Computed values

tetragonal Na2HgO2 (#139) ((001) plane strained biaxially by -4.5%, remaining dimensions unchanged) was studied in HSE06@PBE, where its calculated band gap equals 2.9 eV.

Within HSE06@PBE, CuAu-ordered Al0.5Ga0.5As is found to have a calculated band gap of 1.8 eV.

Within HSE06, tetragonal ordered HgS0.5Te0.5 (#115) (in the Cd2STe lattice) is found to have a calculated band gap of 0.0 eV.

Experiment gives GaN (P63mc) a band gap of 3.4 eV (wurtzite, optical). Within GW (G0W0 from PBEsol), wurtzite gallium mononitride (#186) is found to have a calculated band gap of 3.1 eV.

Measurements on GaAs (F-43m) at ambient pressure find a band gap of 1.42 eV (300 K, bulk). Within GW (G0W0 from PBE), zinc-blende GaAs (F-43m) (at 3 GPa) is found to have a calculated band gap of 1.6 eV.

trigonal YGaN2 (#156) ((0001) in-plane biaxial strain of -3%) was studied in HSE06@PBE, where its calculated band gap equals 2.2 eV.

Within PBEsol, rock-salt sodium hydride is found to have a calculated band gap of 3.6 eV.

Within rSCAN, Na3LiCl4 (Pm-3m) is found to have a calculated band gap of 6.1 eV.

tetragonal hafnium(II) hydride ((001) in-plane biaxial strain of +0.8%) was studied in RPBE, where its calculated band gap equals 0.0 eV.

As measured, SnO2 (P42/mnm) has a band gap of 3.6 eV (300 K, optical). rutile tin(IV) oxide (#136) was studied in PBE, where its calculated band gap equals 0.6 eV.

Within PBEsol, rhombohedral Ba2CuO2Cl (#166) is found to have a calculated band gap of 2.3 eV.

Within PBEsol, tetragonal NbRu2 (#139) (in the MoRu2 lattice) is found to have a calculated band gap of 0.0 eV.

Experimentally, PbTe (Fm-3m) has a band gap of 0.31 eV (direct). rock-salt lead monotelluride was studied in PBE, where its calculated band gap equals 0.8 eV.

rhombohedral VNbCB (#160) was studied in PBE, where its calculated band gap equals 0.0 eV.

cubic digold sulfide (Au2S) (#224) ((001) in-plane biaxial strain of +1%) was studied in GW (G0W0 from PBE), where its calculated band gap equals 2.4 eV.

In experiments on HfSiO4 (amorphous), the band gap is 6.0 eV. Within HSE06@PBE, HfSiO4 (I41/amd) is found to have a calculated band gap of 7.5 eV.

Within mBJ, tetragonal LiBSiO4 (#82) is found to have a calculated band gap of 9.1 eV.

Experiment gives BN (phase not stated) a band gap of 6.4 eV (300 K, indirect). Within PBEsol, wurtzite boron nitride is found to have a calculated band gap of 5.0 eV.

Experimentally, unstrained WSe2 (2H) has a band gap of 1.2 eV (indirect, bulk). Within HSE06@PBE, rhombohedral tungsten(IV) selenide (WSe2) (#160) (in the WS2 lattice) is found to have a calculated band gap of 1.0 eV.

Experimentally, unstrained CdS (P63mc) has a band gap of 2.58 eV (at 1.3 K). Within PBE0@PBE, wurtzite cadmium monosulfide (#186) ((0001) in-plane biaxial strain of +0.5%) is found to have a calculated band gap of 2.8 eV.

In the lab, unstrained ZnS (2H, P63mc) shows a band gap of 3.91 eV (2 K, gap at Gamma). wurtzite ZnS (P63mc) (+2% biaxial strain in the (0001) plane) was studied in HSE06, where its calculated band gap equals 3.4 eV.

Within PBE+D3(BJ), B1 barium monotelluride ((110) in-plane biaxial strain of -2%) is found to have a calculated band gap of 1.3 eV.

As measured, SrTe (Fm-3m) has a smallest direct gap of 3.6 eV (optical spectroscopy). B1 strontium monotelluride was studied in PBE0, where its calculated band gap equals 3.1 eV.

Within TASK, hexagonal Al3BN4 (#186) is found to have a calculated band gap of 4.7 eV.